First-principles data

In the lab, WP2 (Cmc21) shows a volume of 14.64 Å³/atom (diffraction). Calculations on hexagonal WP2 [No. 194] with DFT (LDA) yield a volume of 16 A^3/atom. Experiment gives HgBr2 (Cmc21) a volume of 32.73 Å³/atom (diffraction). With DFT (LDA), we obtain for HgBr2 [P42/nmc] a volume of 30 A^3/atom. With AM05, we obtain for trigonal ZnSiN2 [No. 156] a volume of 10 A^3/atom. With DFT-PBE, we obtain for hexagonal Cu8NiLaMg2 [No. 194] a volume of 15 A^3/atom.